Simulation summary

Compound & Space group & System & lab value & Theory & Remark & Result \\
\hline
LaYPt2 & Amm2 & - & - & GGA-PBEsol & - & bulk elastic modulus 103 GPa \\
MgNiPdAl & I4/mmm & - & - & PET-OMat-S (machine-learned potential) & - & S-wave velocity of the polycrystalline material 2.487 km s⁻¹; Debye temperature from elastic constants 342.7 K \\
YScNi4Ga2 & P-6m2, no. 187 & - & - & SevenNet-l3i5 (machine-learned potential) & - & G_VRH 39.57 GPa; Hill-averaged Young's modulus 106.9 GPa; C11 191.8 GPa; C12 108.7 GPa; C13 84.98 GPa; C33 148.4 GPa \\
Co2NiAl2 & R3m, no. 160 & - & - & HSE & - & magnetization M 0.77 μB/atom \\
BaPb2V6O18 & C2 & - & - & GGA-PBEsol & - & V/N 14.9 A^3/atom \\
Al6P2As3Sb & P-4m2, no. 115 & - & - & r²SCAN & - & lowest optical-branch frequency at the BZ center (negative for an imaginary mode) 61.48 cm⁻¹ \\
Sr2AuBiO6 & C2/m, no. 12 & - & - & optB86b-vdW & - & orientationally averaged effective hole mass (harmonic average) 2.970 m_e \\
Al4SeS3H4 & P1 & - & - & r²SCAN+D3(BJ) & doubtful: the cell and its end members may not have kept one structure & energy relative to the composition-weighted average of AlSeH and AlSH in their P1 forms 3.552 meV atom⁻¹ \\
Sc4As3S & Cmmm, no. 65 & - & - & GGA-PBEsol & - & density of states within about 0.2 eV of the Fermi energy 0.234 states/eV per atom; G_VRH 63.58 GPa; Hill-averaged Young's modulus 156.2 GPa; Poisson's ratio (Voigt–Reuss–Hill average) 0.229; longitudinal wave speed cL in a polycrystal 6.178 km s⁻¹; S-wave velocity of the polycrystalline material 3.664 km s⁻¹ \\
STO (SrTiO3) & R-3, no. 148 & under biaxial strain of -1.5% in the (10-10) plane & unstrained SrTiO3 (Pm-3m): volume = 11.91 Å³/atom (diffraction) & rigid-ion Morse (force field) & - & V/N 13.4 A^3/atom \\
BaLaNi2P2 & P-3m1, no. 164 & - & - & SevenNet-l3i5 (machine-learned potential) & - & formation enthalpy -1.02 eV/atom \\
MoW3O12 & Pm, no. 6 & under biaxial strain of -0.8% in the (001) plane & - & r²SCAN & without LO-TO splitting & ω_max(Γ) 1064 cm⁻¹ \\
Zr3HfZn4 & P4/mmm & - & - & WC & - & V/N 17.7 A^3/atom \\
SrPbBr2Cl2 & P-4m2, no. 115 & - & - & GGA-PBEsol & doubtful & ε∞ (isotropic average) 4.193; long-wavelength index of refraction (isotropic average) 2.048; birefringence (ne − no) -0.052 \\
WMoAl10 & P312, no. 149 & - & - & PBEsol+DMFT & - & maximum PM-phase persistent d-shell moment 0.081 μB; largest instantaneous d-shell magnetic moment 1.726 μB; m*/m_band 1.032 \\
rock-salt ZrN & Fm-3m & - & - & DFT-LDA & - & density of states within about 0.4 eV of the Fermi energy 0.297 states/eV per atom \\
CaMgAg2Zn & F222, no. 22 & - & - & BEEF-vdW & - & V/N 22.9 A^3/atom \\
anatase titania & - & -0.8% uniaxial strain parallel to [001] & unstrained TiO2 (anatase, I41/amd): a = 3.784, c = 9.515 Å, density = 3.9 g/cm³ (specific gravity) & r²SCAN & - & unit-cell parameter a 3.787 angstrom; unit-cell parameter c 9.507 angstrom; mass per unit volume 3.891 g cm⁻³; mean nearest-neighbour distance 1.934 angstrom; shortest O–neighbor distance in the first coordination shell 1.934 angstrom; longest O–neighbour distance in the first coordination sphere 1.980 angstrom \\
Ga4P3As & P3m1, no. 156 & under biaxial strain of +0.5% in the (11-20) plane & - & PBEsol+D3(BJ) & - & V/N 20.8 A^3/atom \\
TiIr5 & Cmmm & - & - & PET-OMat-S (machine-learned potential) & - & V/N 14.6 A^3/atom \\
zinc telluride (ZnTe) & P6422, no. 181 & - & ZnTe (F-43m): highest zone-centre phonon = 176.8 cm⁻¹ (inelastic neutron scattering at room temperature) & PET-MAD-S 1.6 (machine-learned potential) & without LO-TO splitting & ω_max(Γ) 189 cm⁻¹ \\
FeNi2Se4 & C2/m, no. 12 & - & - & SevenNet-0 (machine-learned potential) & - & lowest optical-branch frequency at the BZ center (negative for an imaginary mode) 57.98 cm⁻¹ \\
Ni2SnGe3 & Pn-3m & - & - & r²SCAN & - & formation enthalpy -0.08 eV/atom \\
Sr2Cu2ZrSe5 & C2/m, no. 12 & - & - & GGA-PBEsol & - & calculated bandgap 0.00 eV \\